Simulation summary

compound; symmetry; system; theory; remark; result; measured
Ga3Al2P4As; R3m, no. 160; -; BLYP; -; computed band gap 1.4 eV; -
ReFe3; P63/mmc; (0001) surface, 10.0 Å film; r²SCAN; doubtful; work function 5.2 eV; -
Pb2SSe; P3m1; (11-20) surface, 4.2 Å film; HSE06; -; computed band gap 1.9 eV; bulk PbS0.5Se0.5 (alloy, Fm-3m): band gap 0.33 eV (300 K)
Mo3Co3Ge2Si2; Pm; -; PBEsol; -; density of states within about 0.4 eV of the Fermi level 0.874 states/eV per atom; -
Cd3CoSeS3; Amm2; -; PET-OMat-S (machine-learned potential); -; "transverse speed of sound in a polycrystal 2.063 km/s; elastic Debye temperature 236.0 K"; -
rocksalt scandium(III) nitride; -; (001) surface, 6.7 Å film; PBE; doubtful: it includes the strain energy of another functional's geometry; surface energy 1.1 J/m²; -
WSSe; -; neutral S-on-Se antisite in a sheet, 36-atom cell, from the pure elements; MACE-MPA-0+D3(BJ) (machine-learned potential); -; formation energy -0.6 eV; -
MgLaHg2; Fm-3m, no. 225; (110) surface, 10.5 Å film; PET-MAD-S 1.6 (machine-learned potential); -; surface energy 0.8 J/m²; -
Al6As2PSb3; Pmm2, no. 25; -; HSE06; -; computed band gap 1.2 eV; -
NBT; R3, no. 146; Sb_Ti (3-fold site), 1 in 8; AM05; -; "net spin moment of the cell 0.925 μB; largest spin moment on one atom 0.186 μB"; -
L12 NbRu3; Pm-3m, no. 221; neutral Vac_Ru, 32-atom cell, Nb-rich; PBE; -; formation energy 2.1 eV; -
In2AlGaSb4; I-4, no. 82; -; PBEsol; -; formation energy -0.1 eV per atom; -